DFT results

Calculations on AuCsPSe₂S (space group C2/m) with r2SCAN+rVV10 yield a V/N of 28.9 Å³/atom.
Calculations on W₃Eu₂O₁₂ (space group C2/c) with r2SCAN yield a V/N of 14.0 Å³/atom. As measured, it has a volume of 13.89 Å³/atom (diffraction).